At the r2SCAN level, tetragonal La2Ir4ZnGa3 (P-4m2) (remark: metallic, and in good metals electrons carry most of the heat) shows a K/G of 3.48, a P-wave velocity VP of 4.12 km s⁻¹, a transverse acoustic velocity of 1.88 km s⁻¹, an average speed of sound of 2.12 km s⁻¹, a ΘD of 237 K and a κph,min of 0.62 W/m-K. According to r²SCAN+rVV10, Sr4As2O (P21/m) has an energy above the ground-state hull of 124 meV atom⁻¹, a cohesive energy of 4.15 eV per atom and a crystal density of 4.16 g/cm^3. At the r²SCAN+U shifted to the HSE06 gap level, V3Si2O8 (Pc) shows a nb(589 nm) of 2.48, a real part of the refractive index at 589 nm with the electric field 18° off the a axis of 3.25 and a n (λ = 589 nm, E at 45° to c) of 1.95. At the r²SCAN+rVV10 level, KInTe2 (I4/mcm) shows an in-plane (ab) electron effective mass of 0.33 m0 and an electron effective mass along the c axis of 0.26 m0. According to r2SCAN, orthorhombic Ba2CaCrN4 (Pmmn) has an a-axis electron effective mass of 0.54 m0, an electron effective mass along b of 1.1 m0 and an electron effective mass along the c axis of 3.8 m0. According to r2SCAN, monoclinic MnPd3Cu (C2/c) has a main component Vzz of the EFG tensor at Mn of -1.67 ×10²¹ V/m², an electric field gradient asymmetry η at the manganese nucleus of 0.32, a Mn quadrupolar coupling constant CQ (absolute value) of 13.3 MHz, a maximum manganese nuclear quadrupole resonance (NQR) frequency of 3.92 MHz, a main component Vzz of the EFG tensor at Cu of -1.87 ×10²¹ V/m² and an electric field gradient asymmetry η at the copper nucleus of 0.13. According to r²SCAN+rVV10, trigonal Bi2Sn2Te2S3 (P-3m1) has a main component Vzz of the EFG tensor at Bi of -0.26 ×10²¹ V/m², an electric field gradient asymmetry η at the bismuth nucleus of 0.00, a Bi quadrupolar coupling constant CQ (absolute value) of 2.63 MHz, a maximum bismuth nuclear quadrupole resonance (NQR) frequency of 0.438 MHz, a main component Vzz of the EFG tensor at Sn of 0.46 ×10²¹ V/m² and an electric field gradient asymmetry η at the tin nucleus of 0.00. According to r²SCAN+rVV10, BaAgSb (P63/mmc) has a cell volume per atom of 31.2 Å3/atom. Experimentally, it has a volume of 30.99 Å³/atom (diffraction). At the r2SCAN level, orthorhombic La3RhAg (Cmcm) shows a modulus of elasticity in shear of 11.0 GPa, a Young modulus of 30.5 GPa, a Poisson's ratio of 0.38, a crystal density of 7.12 g/cm^3, a bulk modulus of 40.4 GPa and a universal anisotropy index (5G_V/GR + KV/KR − 6) of 1.4. At the r²SCAN+rVV10 level, monoclinic Mn2TaSe6 (C2/m) shows a DOS at EF of 0.32 per eV per atom. At the r²SCAN+rVV10 level, tetragonal In2BiAs (P-4m2) shows a theoretical bandgap of 0.00 eV. According to r2SCAN, trigonal RbHgGaF6 (P312) has a ΔE(VB1–VB2) of 0.00 eV. At the r2SCAN level, Hf2WIn (P4/mmm) shows an imaginary part of the interband dielectric function at 3 eV of 22 and an imaginary part of the interband dielectric function at 5 eV of 14. According to r2SCAN, trigonal AcAlSeO6 (P312) has an avg. Bader vol. (Al) of 3.2 Å³, an avg. Bader vol. (Ac) of 22.2 Å³, an avg. Bader vol. (Se) of 6.3 Å³ and an avg. Bader vol. (O) of 13.7 Å³. According to r2SCAN, Ni4PtIn (F-43m) has a modulus of elasticity in shear of 67.1 GPa, a Young modulus of 181 GPa, a Poisson's ratio of 0.35, a crystal density of 11.9 g/cm^3, a bulk modulus of 197 GPa and a universal anisotropy index (5G_V/GR + KV/KR − 6) of 0.10. According to r2SCAN, orthorhombic LaZn4Ga2 (Cmmm) has an imaginary part of the interband dielectric function at 3 eV of 20 and an imaginary part of the interband dielectric function at 5 eV of 5.6.